DFT results

Formula  Symmetry  System  Theory  Remark  Result  measured
YCd2PO6  R-3  -  SevenNet-l3i5+D3(BJ) (machine-learned potential)  -  modulus of rigidity (Hill average) 68.11 GPa; Hill Young's modulus EH 182.3 GPa; Poisson's ratio (Hill) 0.339; longitudinal wave velocity of the polycrystalline aggregate 6.615 km/s; transverse sound velocity vt of the polycrystalline aggregate 3.269 km/s; elastic-constant Debye temperature TD 484.3 K  -
InGa2AlP4  Pmm2  -  GW (G₀W₀@PBEsol)  -  calculated band gap 2.1 eV  -
Cs2Rb2Br3I  Cmmm  -  r2SCAN+D3(BJ)-ATM  doubtful: it includes the strain energy of another functional's geometry  formation enthalpy -2.1 eV/atom  -
Li6S2Se  I4/mmm  -  DFT (r2SCAN)  -  orientationally averaged effective hole mass (harmonic average) 0.749 m_e  -
RbAgPo  P4/nmm  -  rSCAN  -  calculated smallest direct gap 0.535 eV  -
LiSb3O4I2  Amm2  -  DFT-PBEsol  -  modulus of rigidity (Hill average) 28.95 GPa; Hill Young's modulus EH 71.85 GPa; Poisson's ratio (Hill) 0.241; longitudinal wave velocity of the polycrystalline aggregate 3.736 km/s; transverse sound velocity vt of the polycrystalline aggregate 2.183 km/s  -
MgCdPbZnSe4  I-4  +2% uniaxial strain along [110]  DFT (r2SCAN)  -  calculated smallest direct gap 2.410 eV  -
CsRb2TlCl4  P2/m  -  hybrid DFT (HSE06)  -  effective mass of electrons 0.68 m_e  -
MgScPt  Cmcm  -4.5% (001) biaxial strain  DFT (r2SCAN)  -  unit-cell edge length a 4.132 Å; unit-cell parameter b 8.835 Å; lattice constant c 5.898 Å; density ρ 8.153 g/cm^3; average nearest-neighbor distance 2.681 Å; distance from platinum to the closest atom in its first coordination shell 2.655 Å  -
ordered Al0.5Ga0.5N  Pmc21  -  PBEsol on HSE06 bands with spin–orbit coupling  -  isotropic average of the electron mobility at T = 300 K 964.3 cm2/V·s; p-type carrier mobility at 300 K (orientational average) 39.77 cm2/V·s  Al0.5Ga0.5N (alloy, P63mc): electron mobility 33.6 cm²/(V s) (film, doped, 1.4e+18 carriers per cm³, 295 K, Hall mobility, van der Pauw Hall effect); Al0.5Ga0.5N (alloy, wurtzite, P63mc): hole mobility 2.7 cm²/(V s) (film, 2.2e+17 carriers per cm³, p-type, Mg-doped, on AlN/sapphire template)
FrGaO2  I-42d  -  DFT (r2SCAN)  -  formation enthalpy -1.9 eV/atom  -
V6PtZn  Pm-3  -  hybrid DFT (HSE06)  doubtful: it includes the strain energy of another functional's geometry  formation enthalpy -0.3 eV/atom  -
Hf2GeS4Se2  Cm  -1% strain applied along the [010] axis  vdW-DF  -  atomic volume 25 Å³ per atom  -
ScIr2Ga  Fm-3m  +2% biaxial strain in the (110) plane, other dimensions held  rSCAN  -  density of states N(E) averaged over approximately EF ± 0.2 eV 0.120 states/eV per atom  -
Ti2HfMoC4  P2/m  -  LAK  -  calculated band gap 0.0 eV  -
Al2CO  P-4m2  -  hybrid DFT (HSE06)  -  calculated smallest direct gap 2.331 eV; orientationally averaged effective hole mass (harmonic average) 0.657 m_e  -
NbNi2  Immm  -  DFT-PBEsol  without LO-TO splitting  highest optical phonon frequency at Γ 243 cm^-1  -
KVCl6  F-43m  -  DFT (LDA)  -  formation enthalpy -1.5 eV/atom  -
Ta2Se  P4/nmm  -  r2SCAN+D3(BJ)  -  density of states N(E) averaged over approximately EF ± 0.2 eV 0.603 states/eV per atom  -
Al4P3Bi  R3m  -  r2SCAN-L  -  density of states N(E) averaged over approximately EF ± 0.2 eV 0.095 states/eV per atom  -
TiIn3  I4/mmm  -  DFT-PBEsol  without LO-TO splitting  highest optical phonon frequency at Γ 196 cm^-1  -
Ta5V  P4/mmm  +3% uniaxial strain along [110]  OFR2  -  atomic volume 17 Å³ per atom  -
Na2GeTeO6  R-3  -  MACE-MPA-0 (machine-learned potential)  -  atomic volume 11 Å³ per atom  Na2GeTeO6 (P-31c): volume 11.96 Å³/atom (diffraction)
AlBN2  P-4m2  -  DFT-PBEsol  -  atomic volume 8 Å³ per atom  -
ordered AgCl0.75Br0.25  I-42m  -  HISS  -  calculated smallest direct gap 3.235 eV  -
YMnPb  P63/mmc  -  HISS  -  density of states N(E) averaged over approximately EF ± 0.2 eV 0.439 states/eV per atom; spin polarisation near the Fermi level -31.46 %; max. atomic spin moment ms 4.676 Bohr magnetons  -
As2Se3  C2/m  -  r2SCAN+D3(BJ)  -  unit-cell edge length a 13.64 Å; unit-cell parameter b 3.731 Å; lattice constant c 9.489 Å; density ρ 5.339 g/cm^3; average nearest-neighbor distance 2.480 Å; β (conventional cell) 94.91 degrees  a = 13.37, b = 3.73, c = 9.31 Å (powder, diffraction, on the paper's own axes); As2Se3 (amorphous, glass): density 4.64 g/cm³
ZrPtCuAl  F-43m  -  MACE-MPA-0 (machine-learned potential)  -  lowest Γ-point phonon frequency excluding acoustic modes (imaginary reported as negative) 92.36 cm^-1  -
BaGa3Si  I4mm  -  TM  -  formation enthalpy -0.4 eV/atom  -
BaZn2MgSi2O8  P-3  -  rigid-ion Morse (force field)  -  elastic modulus C44 47.69 GPa; Poisson's ratio (Hill) 0.306; longitudinal wave velocity of the polycrystalline aggregate 6.165 km/s; transverse sound velocity vt of the polycrystalline aggregate 3.257 km/s; elastic-constant Debye temperature TD 475.8 K  -
TaNbO2I6  Cm  -  r2SCAN+D3(BJ)  doubtful  orientationally averaged effective hole mass (harmonic average) 0.851 m_e  -
ScOBr  C2/m  -  HSE06+D3(BJ)  -  formation enthalpy -3.1 eV/atom  -